ZrCrN2 (space group P4/mmm) was studied in PET-OMat-S (machine-learned potential), where its E_form equals -1.06 eV/atom.

Within MACE-MPA-0+D3(BJ) (machine-learned potential), potassium sodium niobium sulfide (K₂NaNb₃S₉) (space group P3m1) is found to have an E_form of -1.00 eV/atom.

AuAg₁₂In₃ intermetallic (space group Pmmm) was studied in LAK (remark: doubtful: it includes the strain energy of another functional's geometry), where its E_form equals 0.03 eV/atom.

Within DFT (PBE), scandium cobalt hydride (ScCoH₂) (space group Pmmm) (remark: doubtful: it includes the strain energy of another functional's geometry) is found to have an E_form of -0.19 eV/atom.

cadmium magnesium fluoride (Cd₂MgF₆) (space group P3̄m1) was studied in DFT (PBEsol), where its E_form equals -2.56 eV/atom.

tungsten molybdenum sulfide (WMoS₄) (space group P6̄m2) was studied in PET-MAD-S 1.6 (machine-learned potential) (remark: doubtful: it includes the strain energy of another functional's geometry), where its E_form equals -0.96 eV/atom.

Pb₂Cd₂SeTe₃ (space group Pmmm) was studied in MACE-MPA-0 (machine-learned potential), where its E_form equals -0.38 eV/atom.

Within TPSS, Pb₂Ge₅C (space group P3m1) (remark: doubtful: it includes the strain energy of another functional's geometry) is found to have an E_form of 0.66 eV/atom.

cobalt platinum silicide (CoPtSi₂) (space group P2₁) was studied in r2SCAN+rVV10 (remark: doubtful: it includes the strain energy of another functional's geometry), where its E_form equals -0.36 eV/atom.

tantalum tungsten molybdenum phosphide (TaWMo₂P₄) (space group Amm2) was studied in PET-OMat-S (machine-learned potential), where its E_form equals -0.66 eV/atom.

Within DFT-LDA, SiS2 (space group Pa-3) (remark: doubtful: it includes the strain energy of another functional's geometry) is found to have an E_form of -0.40 eV/atom. In the lab, SiS2 (Ibam) shows a formation enthalpy of -250 kJ/mol, or -0.88 eV/atom (298 K, thermochemical tables).

Within DFT (PBE), gold indium antimonide (Au₃In₂Sb) (space group C2/m) is found to have an E_form of -0.05 eV/atom.